formula, space group, system, functional, remark, result, experiment
triple perovskite barium cobalt niobate, -, -, PET-OMat-S (machine-learned potential), -, lowest optical phonon at the zone centre (negative if imaginary) 91.64 cm⁻¹, -
AsCuS, No. 60, -, PET-OMat-S (machine-learned potential), -, lowest optical phonon at the zone centre (negative if imaginary) 30.23 cm⁻¹, -
LuO4W, No. 65, -, DFT-PBEsol, -, lowest optical phonon at the zone centre (negative if imaginary) 52.34 cm⁻¹, -
Ba3Ga2Ge2, Immm, -, DFT-HSE06, -, lowest optical phonon at the zone centre (negative if imaginary) 52.47 cm⁻¹, -
C10H5FN2, No. 2, -, r2SCAN+D3(BJ), -, lowest optical phonon at the zone centre (negative if imaginary) 46.77 cm⁻¹, -
As2KORbSc2, No. 107, -, SevenNet-l3i5 (machine-learned potential), -, lowest optical phonon at the zone centre (negative if imaginary) 67.81 cm⁻¹, -
Li2NbVS4, P-6m2, -, DFT-PBEsol, -, lowest optical phonon at the zone centre (negative if imaginary) 66.03 cm⁻¹, -
Al4CuPt5, No. 123, -, DFT-HSE06, -, lowest optical phonon at the zone centre (negative if imaginary) 49.26 cm⁻¹, -
half-Heusler CuMgSb, -, -1.5% biaxial strain in the (001) plane, DFT (LDA), -, lowest optical phonon at the zone centre (negative if imaginary) 176.0 cm⁻¹, -
NaNbSe2, No. 187, -, HISS+SOC, -, lowest optical phonon at the zone centre (negative if imaginary) 127.9 cm⁻¹, -
CoH6LiNa2, No. 225, -, PET-OMat-S (machine-learned potential), -, lowest optical phonon at the zone centre (negative if imaginary) 168.1 cm⁻¹, -
Y3FeSn, Pm-3m, -, PET-OMat-S (machine-learned potential), -, lowest optical phonon at the zone centre (negative if imaginary) 60.53 cm⁻¹, -
N2O2Pt, No. 166, -, rev-vdW-DF2, -, lowest optical phonon at the zone centre (negative if imaginary) 57.22 cm⁻¹; onset of strong absorption (10 per μm) 2.180 eV; reflectance at 589 nm 28.55 %; refractive index at 589 nm 3.282; extinction coefficient at 589 nm 0.198; refractive index at 193 nm 1.456, -
LaLi2NaP2, No. 164, -, PET-OMAD-S (machine-learned potential), -, lowest optical phonon at the zone centre (negative if imaginary) 117.2 cm⁻¹, -
ZrPt5Ag2, I4/mmm, -, EAM (force field), -, lowest optical phonon at the zone centre (negative if imaginary) 53.58 cm⁻¹, -
BiOSe, No. 139, -, MACE-MPA-0 (machine-learned potential), -, lowest optical phonon at the zone centre (negative if imaginary) 41.96 cm⁻¹, -
FeP2Pt, No. 11, -, PET-OMat-S (machine-learned potential), -, lowest optical phonon at the zone centre (negative if imaginary) 10.27 cm⁻¹, -
scandium oxide, No. 61, -, DFT-r2SCAN, -, lowest optical phonon at the zone centre (negative if imaginary) 88.36 cm⁻¹; mean electronic relative permittivity 4.489; long-wavelength refractive index (mean over directions) 2.119, "Sc2O3 (Ia-3): electronic permittivity 3.96 (square of refractive index), refractive index 1.9943 (single crystal, at 589.3 nm, small-prism refractometry)"
RhCo3Ni2Pt6, I4/mmm, -, DFT-r2SCAN, doubtful, lowest optical phonon at the zone centre (negative if imaginary) 69.46 cm⁻¹, -
Ge3MoV4, No. 140, -, PET-MAD-S 1.6 (machine-learned potential), -, lowest optical phonon at the zone centre (negative if imaginary) 87.52 cm⁻¹, -
Pd4AuCuSn2, Pmmm, -1.5% biaxial strain in the (001) plane, DFT-r2SCAN, -, lowest optical phonon at the zone centre (negative if imaginary) 48.94 cm⁻¹, -
Cu2PdZn2, No. 166, -, PET-OMat-S (machine-learned potential), -, lowest optical phonon at the zone centre (negative if imaginary) 114.3 cm⁻¹, -
V2Cr3, I4/mmm, -, PET-OMat-S (machine-learned potential), -, lowest optical phonon at the zone centre (negative if imaginary) 127.6 cm⁻¹, -
ordered Mg0.5Cd0.5S0.75Se0.25, No. 35, -, GAM, -, lowest optical phonon at the zone centre (negative if imaginary) 54.56 cm⁻¹, -
Cl2IInLi2, No. 121, -, PET-MAD-S 1.6 (machine-learned potential), -, lowest optical phonon at the zone centre (negative if imaginary) 16.58 cm⁻¹, -
PtSbSe, No. 31, -, DFT-PBEsol, -, lowest optical phonon at the zone centre (negative if imaginary) 66.71 cm⁻¹, -
Cu7Pt5, No. 8, -, EAM (force field), -, lowest optical phonon at the zone centre (negative if imaginary) 83.85 cm⁻¹, -
I6MgNaSc, No. 149, -, SevenNet-l3i5+D3(BJ) (machine-learned potential), -, lowest optical phonon at the zone centre (negative if imaginary) 32.98 cm⁻¹, -
C8H8Br4, No. 14, at 2 GPa, r2SCAN+D3(BJ), -, lowest optical phonon at the zone centre (negative if imaginary) 39.32 cm⁻¹, -
RuNiPtTi, F-43m, -, MACE-MPA-0 (machine-learned potential), -, lowest optical phonon at the zone centre (negative if imaginary) 89.48 cm⁻¹, -
Ge4PdPt6Ru, No. 6, -, SevenNet-0 (machine-learned potential), -, lowest optical phonon at the zone centre (negative if imaginary) 23.16 cm⁻¹, -
Ge3STe2, No. 8, -, PET-OMat-S (machine-learned potential), -, lowest optical phonon at the zone centre (negative if imaginary) 55.69 cm⁻¹, -